At the PBEsol level, Lu8O8H7F (No. 160) shows an incompressibility of 130 GPa.
At the SOGGA11 level, Co2B (No. 140) shows a density of states within about 0.4 eV of the Fermi energy of 1.151 states/eV per atom, a spin polarisation in the vicinity of the Fermi level of -43.40 % and a largest atomic spin magnetic moment of 0.853 μB. In experiments on it, the ordered moment is 0.764 μB (for Co, saturation magnetization).